Ir6 W1 Zr1 (space group P4/mmm)
functional: mBEEF
average volume per atom: 14 Å³ per atom

Al1 Na1 O4 V1 (space group I-4)
functional: LDA
average volume per atom: 14 Å³ per atom

Au1 Cu1 Na2 Se2 (space group C2/m)
functional: r2SCAN
average volume per atom: 25 Å³ per atom

Ti3Hf (space group Amm2)
functional: OFR2
average volume per atom: 18 Å³ per atom

Y3Sc2InN6 (space group C2/m), +1.2% uniaxial strain along [010]
functional: r2SCAN
average volume per atom: 13 Å³ per atom

As2 Rb4 Zn1 (space group R-3m)
functional: PET-MAD-S 1.6 (machine-learned potential)
average volume per atom: 41 Å³ per atom

HfAuCu4 (space group F-43m), at 4 GPa
functional: r2SCAN
average volume per atom: 13 Å³ per atom

Br1 F1 I1 In1 (space group R3m)
functional: rVV10
average volume per atom: 25 Å³ per atom

K2NiF4-type Rb2ZnF4
functional: HSE06
average volume per atom: 17 Å³ per atom

Cu2 S1 Sc2 Te3 (space group C2), +1.5% biaxial strain parallel to (100)
functional: PBEsol
average volume per atom: 23 Å³ per atom

As3 Ga7 N2 P2 (space group R3m), -0.75% biaxial strain parallel to (0001)
functional: GFN1-xTB (tight binding)
average volume per atom: 20 Å³ per atom

Al1 As3 Ga3 P1 (space group P3m1), -1% biaxial strain parallel to (0001)
functional: r2SCAN+D4
average volume per atom: 22 Å³ per atom

B1 Cu6 Mg2 (space group Fm-3m)
functional: r2SCAN
average volume per atom: 12 Å³ per atom

4H-Ge (space group P63/mmc), +1.2% biaxial strain parallel to (11-20)
functional: PET-MAD-S 1.6 (machine-learned potential)
average volume per atom: 23 Å³ per atom
expt.: unstrained Ge (Fd-3m): volume = 22.64 Å³/atom (298 K, diffraction)

As1 Ca1 Cd1 Sb1 Sr1 (space group Cmc21)
functional: SOGGA
average volume per atom: 28 Å³ per atom

In2Ga2N3Sb (space group R3m), at 16 GPa
functional: r2SCAN+SOC
average volume per atom: 15 Å³ per atom

LiCuGa2Se4 (space group I-4), +1.5% uniaxial strain along [110]
functional: vdW-DF
average volume per atom: 25 Å³ per atom

Ca1 O1, -1% biaxial strain parallel to (110)
functional: PBEsol0
average volume per atom: 13 Å³ per atom
expt.: unstrained Ca1 O1 (Fm-3m): volume = 13.92 Å³/atom (300 K, diffraction)

Ag1 K1 O4 Zn3 (space group Cm), +1.6% biaxial strain parallel to (010)
functional: r2SCAN
average volume per atom: 14 Å³ per atom

As3 Ga4 In1 P2 (space group R3m), pressure: 4 GPa
functional: HSE06
average volume per atom: 22 Å³ per atom

TiNiAl2 (space group Cmcm)
functional: PET-OMAD-S (machine-learned potential)
average volume per atom: 14 Å³ per atom

Ni1 Pd2 Ta1 (space group P4/mmm)
functional: r2SCAN+rVV10
average volume per atom: 14 Å³ per atom

AlZr4InC2 (space group P-6m2)
functional: PBEsol
average volume per atom: 17 Å³ per atom

Al2 In2 P1 Sb3 (space group P3m1)
functional: BLYP
average volume per atom: 33 Å³ per atom